Task: estimate the HSE06 result for cubic InTe (space group Pm-3m) (at 1.5 GPa).
Answer: calculated Eg 0.00 eV
Experimentally, InTe (tetragonal TlSe-type, I4/mcm) at ambient pressure has a band gap of 0.4 eV (77 K, scanning tunnelling spectroscopy).